LDA run on AlBNAs(11-20) [No. 160], 9.8 Å thick layer (remark: doubtful: it includes the strain energy of another functional's geometry) finished: surface energy = 1.30 J/m²
LDA run on Fe3Co2Ni [No. 123] finished: lattice constant a = 2.810 Å, lattice constant c = 8.033 Å
PET-OMat-S (machine-learned potential) run on ordered Ta0.5Nb0.5MoSe4, sheet finished: formation energy = -0.75 eV per atom
PBE+D3(BJ) run on ordered W0.25Mo0.75SSe [No. 156], chromium on the molybdenum site (Cr_Mo) (site 1 of 3), 1 out of 9 (remark: doubtful) finished: substitution energy = 0.61 eV
MS2 run on ordered Si0.5Ge0.5 [No. 166], antimony on the germanium site (Sb_Ge), 1 out of 14 (remark: doubtful: it includes the strain energy of another functional's geometry) finished: substitution energy = 1.09 eV
PBEsol run on ordered Sn0.5Ge0.5O2 [No. 65], nitrogen on the oxygen site (N_O) (next to 1 Ge and 2 Sn), 1 out of 16 finished: lattice constant a = 6.470 Å, lattice constant b = 6.584 Å, lattice constant c = 3.069 Å, mean distance from the doped site to its 3 nearest neighbours = 2.010 Å, change in volume per atom = 0.940 %
MACE-MPA-0 (machine-learned potential) run on Ge3N4 [No. 159], neutral nitrogen vacancy (V_N) (site 1 of 4), 28-site supercell, μ_N at the N-rich limit finished: formation energy = 1.91 eV
HSE06@PBE run on HfSiC2(11-20) [No. 156], 6.7 Å thick layer finished: calculated smallest direct gap = 1.979 eV
PBE run on MoP [No. 156] finished: lattice constant a = 3.242 Å, lattice constant c = 3.193 Å
PBEsol run on Al4N3F3(100) [No. 5], 12.2 Å thick layer finished: ionization potential = 4.82 eV
MACE-MPA-0 (machine-learned potential) run on FeCoNi [No. 44] finished: volume = 11.3 Å³ per atom
LDA run on orthorhombic CrI2 (remark: doubtful) finished: formation energy = -0.56 eV per atom [experiment: formation enthalpy = -159 kJ/mol (orthorhombic)]
LDA run on ordered Cd0.5Hg0.5Se0.5Te0.5 [No. 156] finished: volume = 30.6 Å³ per atom
PBEsol+D3(BJ) run on In2AlP2Sb(100) [No. 44], 6.3 Å thick layer finished: ionization potential = 4.86 eV
PBEsol run on MgGa2O4 [R3m], neutral Mg vacancy (4-fold site), 28-atom cell finished: net spin moment of the cell = 2 μB, largest spin moment on one atom = 0.450 μB
PBE+D3(BJ) run on ordered W0.75Mo0.25S2 [No. 25], neutral lithium interstitial defect (Li_i), 24 atoms/cell finished: calculated widest gap near the Fermi level = 0.805 eV, calculated gap between filled and empty levels = 0.000 eV [experiment: W0.75Mo0.25S2 (alloy, P63/mmc): optical gap = 1.9 eV (1 layer, reflectance contrast at room temperature)]
PET-MAD-S 1.6 (machine-learned potential) run on ordered Hg0.75Mg0.125Zn0.125S0.75Se0.25 [No. 8] finished: transverse speed of sound in a polycrystal = 1.492 km/s, elastic Debye temperature = 169.9 K
PBE+D3(BJ) run on CdCl2 [No. 166], sheet, 1 layer thick finished: cleavage energy = 0.19 J/m²
PBE run on Sn2Si7C [No. 1], neutral tin vacancy (V_Sn) (site 2 of 2), 30-atom supercell, elemental reference states (remark: doubtful: it includes the strain energy of another functional's geometry) finished: formation energy = 0.56 eV
PBEsol run on KCo2SbAs [I4mm], (100) surface, 7.6 Å film finished: density of states within about 0.2 eV of the Fermi level = 0.690 states/eV per atom
PBE run on SnGeTe2 [P4/mmm], neutral Ge vacancy, 32-atom cell finished: calculated gap between filled and empty levels = 0.000 eV
PBE run on NiFe, (110) film, approximately 10 Å thick, with Ru on the outermost Fe sites finished: work function = 4.83 eV
SevenNet-l3i5 (machine-learned potential) run on Ti2CuAl [No. 47] finished: formation energy = -0.26 eV per atom
PBE+D3 run on SnGe2O6 [C2], neutral Ge interstitial, 36-atom cell, from the pure elements (remark: doubtful: it includes the strain energy of another functional's geometry) finished: formation energy = 1.05 eV